Within DFT (PBEsol), HgAsP (Pmma) (1 + 1 superlattice) is found to have an average distance from As to its 3 nearest neighbors of 2.432 Å.
Cr$_4$CoRh (Pmma) (2 + 2 superlattice) was studied in LDA+SOC, where its total magnetic moment per atom equals 0.00 μB per atom.
As measured, Nb2Se3 (P21/m) has a band gap of 0 eV (a metal, no gap). Nb$_2$Se$_3$ (P2$_1$/m) was studied in DFT (PBEsol), where its calculated bandgap energy equals 0.00 eV.
MgHfZrIn (Pmmm) (2 + 2 superlattice) was studied in MVS, where its DOS near E$_F$ (about ±0.4 eV) equals 0.771 states/eV per atom.
Ti$_2$AgAu (Pmm2) (3 + 3 superlattice) was studied in HSE06 hybrid DFT, where its total magnetic moment per atom equals 0.75 μB per atom.
CrIr$_3$ (Pm$\bar{3}$m) was studied in SCAN, where its total magnetic moment per atom equals 0.33 μB per atom.
Within PBEsol+DMFT, MnNi5 (Amm2) is found to have a highest long-lived on-site d-electron moment in the paramagnetic (PM) phase of 3.407 μ_B and a maximum instantaneous local moment of a d shell of 3.593 μ_B.
BaSrC$_4$ (C2/m) (2 + 2 superlattice) was studied in PET-OMat-S+D3(BJ) (machine-learned potential), where its formation energy from the elements equals 0.01 eV per atom.
When ScN (Fm-3m) is measured, the refractive index is 2.46. Within B1WC, scandium nitride (ScN) (P4$_2$/mnm) is found to have a strong-absorption edge at α = 10 × 10⁴ cm⁻¹ of 4.198 eV, a reflectivity at 589 nm of 17.58 %, a n(589 nm) of 2.444, an optical constant k at λ = 589 nm of 0.000, a n(193 nm) of 2.450 and an optical constant k at λ = 193 nm of 1.589.
Within WC, aluminum diboride (AlB$_2$) (P6/mmm) is found to have a DOS near E$_F$ (about ±0.4 eV) of 0.123 states/eV per atom.
YTaIr$_2$Sb$_2$ (Pmn2$_1$) was studied in vdW-DF-C09 (remark: doubtful: it includes the strain energy of another functional's geometry), where its formation energy from the elements equals -0.65 eV per atom.
Within WC, La2PdPtGa2N2 (P-4m2) (1 + 1 superlattice) (remark: doubtful: it includes the strain energy of another functional's geometry) is found to have a formation energy from the elements of -1.00 eV per atom.
Al$_6$BiSbTe$_4$ (P4/mmm) (1 + 1 superlattice) was studied in r2SCAN meta-GGA, where its calculated bandgap energy equals 0.00 eV.
Within DFT (PBEsol), WBO$_4$ (I$\bar{4}$) is found to have a DOS near E$_F$ (about ±0.4 eV) of 0.409 states/eV per atom.
BaSrSe4Te2 (P21) (2 + 2 superlattice) was studied in r2SCAN meta-GGA, where its direction-averaged hole mass m$_h$ (harmonic mean) equals 0.898 mₑ.
Within SCAN+rVV10, NbSeSH (R3m) (1 + 1 superlattice) is found to have a cell volume per atom of 16.0 A^3/atom.
LiPd4In (F-43m) was studied in DFT (PBEsol), where its cell volume per atom equals 16.5 A^3/atom.
MoCoRhGa (P4/mmm) (2 + 2 superlattice) was studied in r2SCAN meta-GGA, where its DOS near E$_F$ (about ±0.4 eV) equals 0.614 states/eV per atom, its spin polarisation near the Fermi level equals 17.07 % and its maximum atom-resolved spin moment equals 1.044 μ_B.
Pt10SnPb (Pmmm) (1 + 1 superlattice) was studied in r2SCAN+SOC, where its DOS near E$_F$ (about ±0.4 eV) equals 0.750 states/eV per atom.
Within r2SCAN-L, CrMoP$_2$ (P$\bar{3}$m1) (3 + 3 superlattice) is found to have a DOS near E$_F$ (about ±0.4 eV) of 0.580 states/eV per atom.
Within SevenNet-0 (machine-learned potential), chalcopyrite MgSnSb$_2$ is found to have an elastic constant C$_{44}$ of 11.45 GPa, an ω$_{max}$(Γ) of the simulation cell of 235.9 cm^-1, a ν (Hill average) of 0.392, an aggregate compressional wave velocity V$_P$ of 3.450 km s⁻¹, a polycrystalline shear wave velocity of 1.454 km s⁻¹ and a θ$_D$ from elastic constants of 148.3 K.
Ba$_2$Ag$_4$Zn$_2$SiGe (Pmn2$_1$) (2 + 2 superlattice) was studied in HSE06 hybrid DFT, where its formation energy from the elements equals -0.19 eV per atom.
RuCoCuAl (P4mm) was studied in r2SCAN meta-GGA, where its calculated bandgap energy equals 0.00 eV.
HfInN$_2$ (P4/mmm) (1 + 1 superlattice) was studied in DFT (PBEsol), where its DOS near E$_F$ (about ±0.4 eV) equals 0.272 states/eV per atom.